First-principles data

ordered Mg0.25Zn0.75O (#156), -1% equibiaxial strain in (0001) / HSE06@PBE / theoretical direct gap Eg,dir 2.994 eV; vs observed: Mg0.25Zn0.75O (alloy, P63mc): band gap 3.83 eV (film, optical absorption)
1T-stannic selenide, (0001) plane strained biaxially by +2%, remaining dimensions unchanged / HSE06+D3(BJ) / theoretical direct gap Eg,dir 1.180 eV; vs observed: unstrained SnSe2 (CdI2 type, P-3m1): smallest direct gap 1.97 eV (single crystal, 77 K, allowed direct transitions, optical absorption edge)
YLuO3 (#161), -1.5% strain applied along the [11-20] axis / PBE0 / theoretical direct gap Eg,dir 6.883 eV
CdZn2Te3 (#20), (100) plane strained biaxially by +2.25%, remaining dimensions unchanged / GLLB-SC / theoretical direct gap Eg,dir 1.393 eV
PbSnS2 (#26) / HSE06 / theoretical direct gap Eg,dir 1.469 eV
SrPbZr2O6 (#25), +1.6% equibiaxial strain in (010) / HSE06 / theoretical direct gap Eg,dir 4.905 eV
cubic perovskite caesium lead bromide / GW (G₀W₀@LDA) / theoretical direct gap Eg,dir 2.528 eV
Sr2PbZrO6 (#225), under an applied pressure of 7.5 GPa / HSE06@PBE / theoretical direct gap Eg,dir 5.029 eV
CaCo2SnO6 (R32), at 9 GPa / r2SCAN / theoretical direct gap Eg,dir 0.933 eV
ferruccite (sodium borofluoride), shear strain of +2.4% between the [010] and [001] directions / HSE06@PBE / theoretical direct gap Eg,dir 10.51 eV
β-quartz germanium(IV) oxide / PBEsol / theoretical direct gap Eg,dir 3.295 eV; vs observed: GeO2 (rutile, P42/mnm): optical gap 5.35 eV (direct-allowed transition)
potassium yttrium tetrafluoride (#166) / HSE06@PBE / theoretical direct gap Eg,dir 9.252 eV
InAlN2 (P3m1), +4.5% biaxial strain in the (0001) plane, other dimensions held / GLLB-SC / theoretical direct gap Eg,dir 1.542 eV; vs observed: Al0.5In0.5N (alloy, wurtzite, P63mc): optical gap 2.56 eV (film, sputtered on sapphire, degenerate n-type 10^20-10^21 cm-3, Burstein-Moss shifted)
GaB2P3 (Cmc21), +2.4% biaxial strain in the (100) plane, other dimensions held / HSE06@PBE / theoretical direct gap Eg,dir 1.444 eV
In8Te2Se5S, sheet, +1.5% uniaxial strain in its plane, at right angles to a shortest lattice vector / HSE06@PBE / theoretical direct gap Eg,dir 2.130 eV
ordered Ga0.5Al0.5As (#8), -1.6% strain applied along the [100] axis / PW91 / theoretical direct gap Eg,dir 1.081 eV